Computed values

[r2SCAN+rVV10] rhombohedral Ac₂Ni₂Cl [#166]: mass per unit volume = 7.99 g/cc, decomposition energy ΔE_d (compound minus competing phases) = -32 meV/atom, E_coh per atom = 4.73 eV per atom, Fermi-level density of states = 0.79 per eV per atom
[DFT-r2SCAN] tetragonal Eu₂VO₄ [#139], (0 0 1) facet: work function Φ = 2.02 eV
[r2SCAN+rVV10] CaGeO3 [Cmcm]: heat of formation = -2.52 eV per atom; vs measured: CaGeO3 (P-1): formation enthalpy = -1280 kJ/mol (298 K, thermochemical tables)
[r2SCAN+rVV10] monoclinic AgSbSe₃ [#12]: net spin moment = 0.00 Bohr magnetons per atom